trigonal Zn4SSe3 (space group P3m1), (0001) in-plane biaxial strain of -1.5%
functional: PET-OMAD-S (machine-learned potential)
atomic volume: 21.1 Å³/atom

cubic intermetallic AuCu (space group Pm-3m)
functional: optB88-vdW
atomic volume: 15.1 Å³/atom
experiment: AuCu (P4/mmm): volume = 14.39 Å³/atom (diffraction)

rhombohedral TiW2N3 (titanium tungsten nitride) (space group R32)
functional: r2SCAN meta-GGA
atomic volume: 9.9 Å³/atom

rhombohedral Sn4S7Se (space group R3m), at 1.5 GPa
functional: DFT (PBEsol)
atomic volume: 22.8 Å³/atom